In experiments on CaZnSi2O6 (C2/c), the volume is 11.18 Å³/atom (diffraction).
Q: What does r2SCAN+rVV10 give for petedunnite (CaZnSi2O6) (space group C2/c)?
A: The volume is 11.0 Å³ per atom.

Q: What does PET-MAD-S 1.6 (machine-learned potential) give for Pb₄S₂SeTe (space group P2/m) (-1% equibiaxial strain in (001))?
A: The volume is 29.2 Å³ per atom.

Q: What does PW91 give for SrAl₂B₂Se₇ (space group R32)?
A: The volume is 31.9 Å³ per atom.

In the lab, LiAlO2 (P41212) shows a volume of 10.52 Å³/atom (diffraction).
Q: What does PET-OMat-S (machine-learned potential) give for α-LiAlO₂?
A: The volume is 8.3 Å³ per atom.

Task: estimate the EAM (force field) result for TiW (space group P2₁/m).
Answer: volume 16.9 Å³ per atom

As measured, unstrained Au (P63/mmc) has a volume of 17.77 Å³/atom (diffraction).
Q: What does DFT-PBE give for hcp Au (+0.8% equibiaxial strain in (112̄0))?
A: The volume is 18.0 Å³ per atom.

Q: What does MACE-MPA-0 (machine-learned potential) give for Sr₆CGeO₂ (space group Imm2)?
A: The volume is 24.9 Å³ per atom.

Q: What does r2SCAN+rVV10 give for Mo₃WTe₈ (space group Imm2)?
A: The volume is 25.8 Å³ per atom.

Measurements on CdTe (F-43m) find a volume of 34.01 Å³/atom (diffraction).
Q: What does PBE+D3(BJ) give for CdTe (space group P3m1)?
A: The volume is 39.0 Å³ per atom.

Measurements on HfCo (Pm-3m) find a volume of 15.84 Å³/atom (diffraction).
Task: estimate the WC result for B2 HfCo (space group Pm-3m) (remark: not the ground state).
Answer: volume 15.0 Å³ per atom

Q: What does rev-vdW-DF2 give for PtPdSi (space group F4̄3m) (uniaxial strain ∥ [001]: +1.5%)?
A: The volume is 15.6 Å³ per atom.

Q: What does DFT-PBEsol give for LaLuO3 (space group P3m1)?
A: The volume is 14.1 Å³ per atom.

Task: estimate the Stillinger-Weber (force field) result for Hg₅S₃SeTe (space group R3m).
Answer: volume 27.2 Å³ per atom

Q: What does PET-OMAD-S (machine-learned potential) give for IrAl₃ (space group Pm3̄m)?
A: The volume is 14.3 Å³ per atom.

Q: What does PBEsol+U give for Sr₂ZrTiO₆ (space group Pmm2)?
A: The volume is 13.2 Å³ per atom.

Q: What does CHGNet 0.3.0 (machine-learned potential) give for Sr2AlVO6 (space group Fm-3m)?
A: The volume is 11.3 Å³ per atom.

Task: estimate the MACE-MPA-0 (machine-learned potential) result for K2MgO2 (space group Immm).
Answer: volume 18.7 Å³ per atom

Task: estimate the DFT-PBEsol result for AuCu₅Sn₄Bi₂ (space group Cm) (-1.5% equibiaxial strain in (001)).
Answer: volume 19.6 Å³ per atom

Measurements on unstrained CuBr (F-43m) find a volume of 23.09 Å³/atom (diffraction).
Q: What does PET-OMAD-S (machine-learned potential) give for γ-CuBr (+2% equibiaxial strain in (001))?
A: The volume is 21.9 Å³ per atom.

In the lab, MgF2 (P42/mnm) shows a volume of 10.88 Å³/atom (diffraction).
Task: estimate the DFT-PBEsol result for rutile MgF₂.
Answer: volume 11.0 Å³ per atom

Experiment gives Nb (Im-3m) a volume of 17.98 Å³/atom (diffraction).
Task: estimate the DFT-r2SCAN result for Nb (space group Im-3m).
Answer: volume 18.0 Å³ per atom

Experimentally, Ti (P63/mmc) has a volume of 17.64 Å³/atom (diffraction).
Task: estimate the DFT-PBEsol result for hcp Ti.
Answer: volume 16.7 Å³ per atom

When Cs2SrV4O12 (P4/mmm) is measured, the volume is 18.40 Å³/atom (diffraction).
Task: estimate the TPSS result for Cs₂SrV₄O₁₂ (space group P4/mmm).
Answer: volume 19.2 Å³ per atom

Q: What does DFT-PBEsol give for Al₆TeO₁₂ (space group R3̄)?
A: The volume is 9.1 Å³ per atom.

In experiments on unstrained PtSn4 (Ccce), the volume is 23.39 Å³/atom (diffraction).
Q: What does DFT (LDA) give for PtSn₄ (space group Ccce) (-1.5% equibiaxial strain in (001))?
A: The volume is 22.5 Å³ per atom.

Task: estimate the PBE+D3(BJ) result for AsScSeTe2 (space group R3m).
Answer: volume 25.5 Å³ per atom

Q: What does SevenNet-l3i5 (machine-learned potential) give for TaNbV₂O₁₀ (space group P4)?
A: The volume is 14.0 Å³ per atom.

Q: What does PET-MAD-S 1.6 (machine-learned potential) give for Y₃Ti₃Al₂C₂ (space group P4mm) (+1.5% equibiaxial strain in (100))?
A: The volume is 19.3 Å³ per atom.

Task: estimate the DFT-PBEsol result for Sc6AlN7 (space group R-3m).
Answer: volume 10.7 Å³ per atom

Q: What does DFT-PBEsol give for Mg₂SnGeN₄ (space group Pc) (uniaxial strain ∥ [001]: +1%)?
A: The volume is 12.9 Å³ per atom.

Q: What does DFT-PBE give for V₂AgO₄ (space group I4₁/amd) (ferromagnetic (001) sheets with alternating magnetization)?
A: The volume is 11.7 Å³ per atom.

Experimentally, RuAl (Pm-3m) has a volume of 13.39 Å³/atom (diffraction).
Task: estimate the DFT-PBEsol result for B2 RuAl.
Answer: volume 13.2 Å³ per atom